{"formula": "ordered Cd₀.₅Zn₀.₅S", "sg": "R3m", "xc": "PET-MAD-S 1.6 (machine-learned potential)", "atomic volume [Å3/atom]": 22.4}
{"formula": "TaTiRu₂Co₂", "sg": "Imm2", "case": "(010) plane strained biaxially by -3%", "xc": "SevenNet-l3i5 (machine-learned potential)", "atomic volume [Å3/atom]": 13.5}
{"formula": "PtNiSi2", "sg": "P4mm", "xc": "RPBE", "atomic volume [Å3/atom]": 13.6}
{"formula": "RbOH", "sg": "P2₁/m", "case": "(010) plane strained biaxially by +0.75%", "xc": "PBEsol", "atomic volume [Å3/atom]": 16.6}
{"formula": "BaAlBO₃F₂", "sg": "P6̄2c", "case": "(0001) plane strained biaxially by -1%", "xc": "PBEsol", "atomic volume [Å3/atom]": 11.9, "observed": "unstrained BaAlBO3F2 (P63/m): volume 12.12 Å³/atom (diffraction)"}
{"formula": "ScIn₃Al₂N₆", "sg": "Cm", "xc": "PET-OMAD-S (machine-learned potential)", "atomic volume [Å3/atom]": 13.5}
{"formula": "MgMn3S4", "sg": "P-4m2", "xc": "SevenNet-0 (machine-learned potential)", "atomic volume [Å3/atom]": 22.5}
{"formula": "GeZrO4", "sg": "Cmmm", "xc": "rigid-ion Morse (force field)", "atomic volume [Å3/atom]": 11.1, "observed": "GeZrO4 (I41/a): volume 10.41 Å³/atom (diffraction)"}
{"formula": "MnI₂", "sg": "C2/m", "case": "+2.4% [010] uniaxial strain", "xc": "rev-vdW-DF2", "atomic volume [Å3/atom]": 33.0}
{"formula": "GaVC₂", "sg": "P3m1", "case": "-2.25% [0001] uniaxial strain", "xc": "MACE-MPA-0+D3(BJ) (machine-learned potential)", "atomic volume [Å3/atom]": 11.6}
{"formula": "Hf₅CuSn₃", "sg": "P6₃/mcm", "xc": "PBEsol", "atomic volume [Å3/atom]": 19.9}
{"formula": "BaSrRuTiO6", "sg": "P42/mmc", "xc": "MACE-MPA-0 (machine-learned potential)", "atomic volume [Å3/atom]": 12.9}
{"formula": "InAs", "sg": "P6₃/mmc", "xc": "PET-OMat-S (machine-learned potential)", "atomic volume [Å3/atom]": 24.1, "observed": "InAs (F-43m): volume 27.79 Å³/atom (diffraction)"}
{"formula": "ZrSiC₂", "sg": "P3m1", "case": "+3% [11̄00] uniaxial strain", "xc": "PET-MAD-S 1.6 (machine-learned potential)", "atomic volume [Å3/atom]": 13.6}
{"formula": "MoNi", "sg": "P4/mmm", "case": "(001) plane strained biaxially by +0.8%", "xc": "r²SCAN", "atomic volume [Å3/atom]": 13.0}
{"formula": "1T-SnSe₂", "sg": "P3̄m1", "case": "-3% [11̄00] uniaxial strain", "xc": "PBE+D3(BJ)", "atomic volume [Å3/atom]": 25.3, "observed": "unstrained SnSe2 (P-3m1): volume 25.74 Å³/atom (diffraction)"}
{"formula": "MgRhP2", "sg": "R3m", "xc": "PBE", "atomic volume [Å3/atom]": 20.9}
{"formula": "In3Sn2", "sg": "Fmmm", "case": "+1.6% biaxial strain in the (001) plane", "xc": "LDA", "atomic volume [Å3/atom]": 25.7}
{"formula": "ordered PbSe₀.₅Te₀.₅", "sg": "R3̄m", "xc": "PBE", "atomic volume [Å3/atom]": 32.6}
{"formula": "TiNb₃O₈", "sg": "Immm", "xc": "r²SCAN", "atomic volume [Å3/atom]": 11.5}
{"formula": "ordered NbTi₃Si₃.₅Ge₀.₅", "sg": "Pmmm", "case": "at 4 GPa", "xc": "r²SCAN", "atomic volume [Å3/atom]": 14.6}
{"formula": "KRu₂S₆", "sg": "Fd3̄m", "xc": "MACE-MPA-0 (machine-learned potential)", "atomic volume [Å3/atom]": 22.2}
{"formula": "GeSi₂", "sg": "P3̄m1", "case": "(0001) plane strained biaxially by +2%", "xc": "r²SCAN", "atomic volume [Å3/atom]": 21.7}
{"formula": "SrPbP", "sg": "P-6m2", "case": "at 4 GPa", "xc": "PET-OMat-S (machine-learned potential)", "atomic volume [Å3/atom]": 27.2}